[ωB97X-D3(BJ)] the reactant complex of the gas-phase ligand exchange Ni(acac)2 + AlCl3 → Ni(acac)Cl + Al(acac)Cl2, triplet; acac: acetylacetonate: length of the Ni–O bond that is cleaved in the reaction = 1.99 Å, Ni-O Mayer bond order (bond broken by the reaction) = 0.65, length of the Al–Cl bond that is cleaved in the reaction = 2.15 Å, Al-Cl Mayer bond order (bond broken by the reaction) = 1.01, r(Ni–Cl) for the bond made in the reaction = 2.67 Å, Mayer bond order for the nickel–chlorine bond established in the course of the reaction = 0.24
[RPBE] titanium silicon carbide MAX phase: lattice constant a = 3.0913 Å, length of lattice vector c = 17.8422 Å [experimental value: a = 3.065, c = 17.67 Å (powder, XRD)]
[r2SCAN+rVV10] HfO2 in the tetragonal P42/nmc phase with 12.5% titanium substitution on the cation sublattice, in-plane cell vectors of the polar phase's (111) plane scaled by 0% biaxial strain, own orientation of lowest energy, one special quasi-random Hf28Ti4O64 cell (remark: the tetragonal cell is distorted, and is tetragonal only on average): mean Bader charge on Ti atoms = 2.34 e, mean Bader charge on Hf atoms = 2.74 e, mean Bader charge on O atoms = -1.34 e
[PBE0-D3(BJ)//ωB97X-D3(BJ)] gas-phase electron-impact dissociative ionization CH3CF2CH3 + e⁻ → CH3⁺ + CH3CF2 + 2e⁻, parent molecule: 2,2-difluoropropane: 0 K thermochemical threshold energy = 13.89 eV
[rev-vdW-DF2 with spin-orbit coupling] a parallel bilayer of MoSi2N4 in AbBcBbA BcCaCcB stacking, sites lettered from the bottom, anions in capitals, doped by two symmetric gates, carriers at 300 K, atoms held fixed, steps are vacuum above minus below, each extrapolated to the plane midway between the outermost atoms (remark: the same calculation in r2SCAN+rVV10 missed its lab check): potential step at an electron density of 3×10¹³ cm⁻² = 18.9 mV
[PBEsol] polar orthorhombic (Pca21) Hf0.5Zr0.5O2 with W on 12.5% of the cation sites and compensating vacancies on 6.25% of the cation sites, stress-free, one quasi-random Zr14Hf12W4O64 cell, uniform polarization reversal with the polar and spacer layers swapping roles (remark: the same calculation in r2SCAN+rVV10 missed its lab check; the polar phase is strongly distorted; real films switch at far lower fields): intrinsic coercive field from the maximum slope of the switching path, forward = 10.9 MV/cm, ideal coercive field from the steepest point of the switching energy profile, backward = 4.2 MV/cm
[DD-r2SCAN] monoclinic hafnium oxide, As replacing O, 4-fold Hf-coordinated O site, mean distance 2.20 Å, total magnetic moment 1 μB for q = +4 and 0 μB for q = +3 (remark: it has rearranged away from the named sites; one charge is never the lowest (negative U); an unsure charge correction; the host also self-traps holes; such values missed their lab check): FWHM at 0 K of the luminescence from hole capture by a centre of charge +3 = 0.48 eV
[RPBE at r2SCAN's lattice] silicon, F-Bi pair (F_i–Bi_Si), charge state 0, C_3v symmetry: d(F–Si) at the defect (64-atom host supercell, 1 k-point) = 1.759 Å
[TASK on r2SCAN geometries] InGaZnO4:Hf (R3m, 25% substitution on the Zn site, [Hf] = 3.1×10²¹ cm⁻³), ordered uncharged dopants in a crystal with separate gallium and zinc layers, r2SCAN-optimized lattice of the undoped material, spin-orbit effects ignored (remark: not checked against measurements): height of the Fermi level above the conduction band bottom in the undoped crystal with the same free-electron density and a uniform neutralising background = 2.687 eV
[r2SCAN] near-interfacial nitrogen vacancy in the Si4O5N2/Si(001) system, interface 1, depth 2.1 Å into a-Si4O5N2, 3 silicon neighbors (remark: one site in one model; the defect moves or rebonds away from this site; includes a wider rearrangement of the stack; not converged with the cell's size; the same calculation in HSE06 missed its lab check): Fermi energy relative to the Si VBM at which charge states 0 and -1 are equally stable = 0.68 eV
[r2SCAN+rVV10//rev-vdW-DF2] H transfer from adsorbed SiH3OC(CH3)(CHC(CH3)(O)) to the Si-terminated IrSi(011) surface (lattice constants b < a < c) to give SiH2OC(CH3)(CHC(CH3)(O))* and H* (remark: not checked against measurements; a lower, chelated state may have been missed): reaction energy at infinite separation of the adsorbed species = -2.41 eV
[B2GP-PLYP-D3(BJ)//ωB97X-D3(BJ)] the gas-phase dissociation GaHFCl → GaHCl + F (remark: not checked against measurements): dissociation energy at 0 K = 5.45 eV
[LDA on PBEsol geometries] ditantalum nitride in P-3m1, trigonal, oxygen atoms randomly occupying nitrogen lattice sites, concentration 36% on the nitrogen sublattice, 12.1 per 100 sites overall (remark: a cell changed shape, which a film might not allow): density of states at the Fermi level = 0.42 states/(eV atom)
[ωB97M-V//ωB97X-D3(BJ)] gas-phase dissociation Te(NH2)(NEtMe)⁻ → Te(NH2)⁻ + NEtMe (remark: not checked against measurements): D(0 K) = 0.54 eV
[r2SCAN] one N atom replacing one O atom in amorphous In-Ga-Zn oxide (In:Ga:Zn atomic ratio 1:3:2), O site originally coordinated by Ga (1.84 Å), Zn (1.88 Å) and In (2.22 Å) (remark: a learned potential made the glass; not checked against measurements, and a related check on crystals missed; one site in one model): ΔE for filling V_O with ½N2 (q = 0 → -1, E_F = E_CBM, negative if favorable) = -0.46 eV, ΔE for filling V_O with ½N2 (q = +2 → -1, E_F = E_CBM, negative if favorable) = -0.87 eV
[r2SCAN] amorphous In-Ga-Zn oxide (In:Ga:Zn = 2:1:1), Ga atom (with a share of the trapped electrons; neighbours O at 1.86 and 1.90 Å; H at 1.99 Å; nearest metal Ga at 2.48 Å; 1.99 Å from the defect) at an O vacancy holding one H (charge -1; as H on metal; the missing O was bonded to 1 In, 1 Ga and 1 Zn; nearest metals Zn at 1.9 Å, In at 2.2 Å, Ga at 2.4 Å, Ga at 3.0 Å and Ga at 3.4 Å) (remark: a learned potential made the glass; metals trap two of the electrons, and in HSE06 such forms are almost never as stable as charge +1; includes a lasting rearrangement of the glass): sphere-projected s population difference for the same atom (defective minus defect-free) = 0.18